## rhombohedral Ba3FeO4 [R-3c, no. 167]
DD-r2SCANH results
calculated widest band gap in the vicinity of the Fermi level: 3.728 eV
calculated E_LUMO − E_HOMO: 3.728 eV
maximum site-projected spin moment: 3.379 μB

## ordered GaTe0.5S0.5, neutral S_Te in a sheet, periodic cell with 32 atoms
HISS results
calculated widest band gap in the vicinity of the Fermi level: 2.411 eV
calculated E_LUMO − E_HOMO: 2.411 eV

## AgCrTiS4 [I212121], Bi substituting for Ti, 1 in 4
HSE06 results
calculated widest band gap in the vicinity of the Fermi level: 0.227 eV
calculated E_LUMO − E_HOMO: 0.227 eV
total spin moment ms of the cell: 11 μB
maximum site-projected spin moment: 2.950 μB

## rhombohedral ordered Si0.5Ge0.25Sn0.25 [R3m, no. 160]
HSE06 results
calculated widest band gap in the vicinity of the Fermi level: 0.517 eV
calculated E_LUMO − E_HOMO: 0.517 eV

## rhombohedral BiFeO3, Cl_O, 1 in every 18 substituted
HSE06 results
calculated widest band gap in the vicinity of the Fermi level: 0.986 eV
calculated E_LUMO − E_HOMO: 0.534 eV
total spin moment ms of the cell: 1 μB
maximum site-projected spin moment: 4.054 μB

## InSnTe, Sb_Sn in a sheet, 1 in every 8 substituted
HSE06 results
calculated widest band gap in the vicinity of the Fermi level: 0.863 eV
calculated E_LUMO − E_HOMO: 0.000 eV

## eulytine (Bi4O12Si3)
DD-PBE0 results
calculated widest band gap in the vicinity of the Fermi level: 6.106 eV
calculated E_LUMO − E_HOMO: 6.106 eV
experiment: optical gap = 4.35 eV (single crystal, transmission cut-off wavelength)

## orthorhombic CrIn2O8Te [Cmmm, no. 65]
r2SCANh results
remark: doubtful
calculated widest band gap in the vicinity of the Fermi level: 1.429 eV

## Ga2Al5N7 [C2/m]
HSE06 results
calculated widest band gap in the vicinity of the Fermi level: 4.417 eV
calculated E_LUMO − E_HOMO: 4.417 eV

## Sn3PtSSe7 [P1]
HSE06 results
calculated widest band gap in the vicinity of the Fermi level: 0.834 eV
calculated E_LUMO − E_HOMO: 0.834 eV

## tetragonal CdMgS4Zn2 [I-42m, no. 121]
SG4 results
calculated widest band gap in the vicinity of the Fermi level: 2.052 eV
calculated E_LUMO − E_HOMO: 2.052 eV

## monoclinic Gd2GeO5 [P21/c, no. 14], Rh_Ge, 1 in every 4 substituted
HSE06 results
remark: doubtful
calculated widest band gap in the vicinity of the Fermi level: 2.366 eV